DFT results

When the (100) CeS$_{2}$ surface [No. 129] (16.0 Å thick) is calculated with SevenNet-0 (machine-learned potential), the surface energy is 0.12 J m⁻².
When neutral antisite nitrogen on the arsenic sublattice (next to 3 Ga and 1 In) in Ga$_{5}$InN$_{4}$As$_{2}$ [No. 8] (36-atom simulation cell) is calculated with PBEsol, the electronic DOS in a window of about ±0.4 eV centered on the Fermi energy is 0.045 states/eV per atom.
We ran LDA+U on NiCO$_{5}$ [No. 1] (remark: doubtful: the run may have ended in a false, metastable or unconverged electronic or spin state) and found that its harmonic mean of the directional hole effective masses is 3.810 mₑ and its maximum spin magnetic moment on a single atom is 1.536 Bohr magnetons.
When the (110) Mn$_{2}$VNb surface [No. 123] (6.2 Å thick) is calculated with PBEsol (remark: doubtful), the net magnetization is 0.32 Bohr magnetons per atom.
When WCa$_{3}$O$_{6}$ [No. 148] is calculated with r²SCAN, the volume is 14.0 Å^3/atom. Experiment gives WCa3O6 (P21/c) a volume of 12.91 Å³/atom (diffraction).
We ran r²SCAN on a selenium dopant on a bromine site in Zn$_{2}$PBr [No. 115] (1-in-8 replacement) and found that its computed largest E$_{g}$ near the Fermi energy is 1.889 eV and its computed energy gap between occupied and unoccupied states is 0.000 eV.
We ran PET-OMAD-S (machine-learned potential) on AlMgPd$_{2}$ [No. 123] (remark: doubtful: the cell and its end members may not have kept one structure) and found that its alloy formation enthalpy from the Pm$\bar{3}$m parent compounds PdAl and PdMg is -21.36 meV atom⁻¹.
We ran PBEsol+DMFT on a two-dimensional crystal of RhTeBr [No. 11] (1L nanosheet) and found that its maximum long-time d-shell magnetic moment in the paramagnetic phase is 0.016 Bohr magnetons and its max. d-shell μ$_{inst}$ is 1.143 Bohr magnetons.